Simulation summary

SrN₆ (space group Fddd, No. 70) was studied in revPBE+D3, where its E_f equals -0.18 eV per atom. In experiments on it, the formation enthalpy is 1.7 kcal/mol.
stibnite (Sb₂S₃) was studied in PBE, where its E_f equals -0.26 eV per atom. Experiment gives it a formation enthalpy of -129.7 kJ/mol, or -0.2689 eV/atom (powder, 298 K, direct synthesis calorimetry).